Simulation summary

| Compound | Symmetry | Case | expt. | Functional | Remark | Result |
|---|---|---|---|---|---|---|
| cubic iron aluminum silicide (Fe2AlSi) | Fm-3m | - | - | r²SCAN | the magnetic order is undecided | largest atomic moment 0.20 μB; magnetisation 0.10 T; size of the spin polarisation at Fermi level 54 %; lead of parallel spins over the best other order 3 meV per magnetic atom |
| orthorhombic HgCuTeBr | Pmma | - | - | HSE06+D3 | - | volume 27.9 Å³ per atom |
| tetragonal ruthenium silicide (Ru4Si3) | I4/mmm | - | - | r²SCAN | - | volume 12.6 Å³ per atom |
| Lu2ZrS5 | C2/c | - | - | r2SCAN+rVV10 | - | volume 23.5 Å³ per atom |
| cubic scandium iridium germanide (Sc4Ir7Ge6) | Im-3m | (100)-oriented surface | - | r²SCAN | - | surface energy 2.10 J/m² |
| RbTlIn2Se4 | I422 | temperature: 600, bands: hse06, carriers: electrons, doping: 19 | - | strained cells' stresses (r2SCAN+rVV10) | - | longitudinal modulus, as AMSET was given it 51 GPa |
| paracostibite cobalt antimony sulfide | - | - | volume 16.90 Å³/atom (diffraction) | r²SCAN | - | volume 16.8 Å³ per atom |
| InN | Pnma | - | InN (P63mc): density 6.89 g/cm³ (298 K, Archimedean displacement); InN (wurtzite, P63mc): cohesive energy 175 kcal/mol | r²SCAN | - | density 6.41 g/cm³; energy above competing phases 122 meV/atom; cohesive energy 3.56 eV/atom; states at Fermi level 0.00 per eV per atom |
| rhombohedral Nb6HfBaK3Rb3O21 | R3 | - | - | r²SCAN | - | least principal strain coefficient in a field along the polar axis 6.5 pC/N; largest coupling of a shear thickness vibration 86.6 %; largest transverse coefficient e31,f of a clamped film 14.21 C/m²; largest harvesting figure e31,f²/ε 122.6 GPa |
| monoclinic strontium lanthanum carbide (Sr4La5C18) | C2/c | - | - | r2SCAN, for the best-conducting or the mean polarisation | - | energy of the lowest plasmon for the best-conducting or the mean polarisation 2.10 eV |
| monoclinic ordered Hf0.5Zr0.5Cl4 | C2 | - | - | r²SCAN | - | bulk modulus 18 GPa |
| Bi8TiF6 | P21/m | (11-1) surface | - | r²SCAN | - | ionization potential 4.65 eV |
| triclinic Sn8LiCs4TeI2Cl17 | P1 | - | - | HSEsol | - | calculated band gap 2.84 eV |
| tetragonal ordered Hg0.5Cd0.5SiAs2 | I-4 | - | - | HSEsol | - | static dielectric constant 14.9 |
| triclinic AgCs2SbTe4 | P-1 | temperature: 300 | - | Boltzmann equation in PET-MAD, on a structure that the potential relaxed and DFT didn't | - | mean width of the phonons, as a share of their frequency, at 300 K by the Boltzmann equation in a learned potential 10.33 % |
| trigonal HfMgTeO6 | P312 | (10-12)-oriented surface | - | r²SCAN | may be polar | surface energy 1.67 J/m² |
| MgGeP2 | I-42d | - | - | a fit to the RPA's screening (on r2SCAN's bands) | - | inverse range of the screening 1.19 Å⁻¹ |
| tetragonal Os-Ir-Ga-Al compound Os2Ir3Ga2Al7 | P-4n2 | - | - | HSE | - | calculated band gap 0.00 eV |
| rhombohedral zinc platinum oxide (ZnPt3O7) | R-3 | temperature: 300 | - | Boltzmann equation in r2SCAN | - | mean lattice thermal conductivity at 300 K by the Boltzmann equation in r2SCAN 51.34 W/(m K); lattice thermal conductivity in r2SCAN at 300 K in the worst direction 7.77 W/(m K); ratio of the lattice thermal conductivity in r2SCAN at 300 K in the best direction to that in the worst 9.4; mean width of the phonons, as a share of their frequency, in r2SCAN at 300 K 0.5 %; share of the lattice thermal conductivity that is tunnelling between modes at 300 K by the Boltzmann equation in r2SCAN 0.76 % |
| rhombohedral aluminum tungsten oxide (Al6WO12) | R-3 | temperature: 300 | - | Boltzmann equation in r2SCAN | - | mean lattice thermal conductivity in r2SCAN at 300 K 14.9 W/(m K); lattice thermal conductivity in its worst direction at 300 K by the Boltzmann equation in r2SCAN 14.83 W/(m K); ratio of the best direction's lattice thermal conductivity to the worst's at 300 K by the Boltzmann equation in r2SCAN 1.01; mean width of the phonons, as a share of their frequency, at 300 K by the Boltzmann equation in r2SCAN 0.83 %; share of the lattice thermal conductivity that is tunnelling between modes at 300 K by the Boltzmann equation in r2SCAN 4.39 % |
| trigonal Ta2BS2 | P-3m1 | - | - | optB86b-vdW | - | net magnetic moment 0.00 μB per atom |
| rhombohedral BiSb3Te6 | R-3m | temperature: 600, bands: hse06, carriers: holes, doping: 19 | - | phonons at Γ and the response to a field (r2SCAN+rVV10) | - | static permittivity, as AMSET was given it 129.7; polar phonon's effective energy 17 meV |
| rhombohedral strontium nickel oxide (Sr6Ni5O15) | R-3 | - | - | Boltzmann equation in r2SCAN+U | - | share of the lattice thermal conductivity that is tunnelling between modes at 300 K by the Boltzmann equation in r2SCAN+U 41.87 %; mean width of the phonons, as a share of their frequency, in r2SCAN+U at 300 K 4.2 % |
| rhombohedral calcium lead telluride (Ca4PbTe5) | R-3m | - | - | HSE | - | calculated least direct gap 2.42 eV |